DFT results

RPBE run on perovskite CaNiH3, compare: mixture finished: RPBE equilibrium volume = 9.06 Å3/atom, E_form (GGA-RPBE) = -0.361 eV atom⁻¹ [measured: volume 8.96 Å³/atom (diffraction)]
RPBE run on cubic calcium hexafluorozirconate, compare: mixture finished: RPBE equilibrium volume = 20.68 Å3/atom, E_form (GGA-RPBE) = -3.787 eV atom⁻¹
RPBE run on Ru3RhB6 (P-6m2), compare: mixture finished: RPBE equilibrium volume = 9.65 Å3/atom, E_form (GGA-RPBE) = -0.292 eV atom⁻¹
RPBE run on Lu6(BO3)4(CO3)2(C2O4) (P21/c), compare: mixture finished: RPBE equilibrium volume = 13.22 Å3/atom, E_form (GGA-RPBE) = -2.447 eV atom⁻¹